Crystal & Space group & Case & Functional & Remark & Result & experiment \\
\hline
Al6N2P3As & P3m1, No. 156 & - & hybrid DFT (HSE06) & - & c33 226.8 GPa; c44 44.86 GPa; Poisson's ratio from the Hill-averaged bulk and shear moduli 0.296; Vickers hardness H_V from an empirical formula 7.442 GPa; aggregate compressional wave velocity V_P 7.675 km s⁻¹; transverse elastic wave velocity in the polycrystal 4.133 km s⁻¹ & - \\
CaTaIr2Al & I-4m2, No. 119 & using the CaZrIr2Al cell parameters & DFT (r2SCAN) & - & average distance from each atom to its closest neighbor 2.724 Å; ⟨d⟩ from the Ta site to its 4 NNs 2.587 Å & - \\
CrSBr & Pmmn & - & rVV10 & without LO-TO splitting & maximum zone-center phonon frequency (no LO-TO splitting) 341 cm^-1 & highest zone-centre phonon = 367.5 cm⁻¹ (orthorhombic layered, single crystal, Raman scattering) \\
Ag3In2GaS6 & C2/m, No. 12 & - & PBE0 & - & calculated VBM–CBM gap 2.6 eV & - \\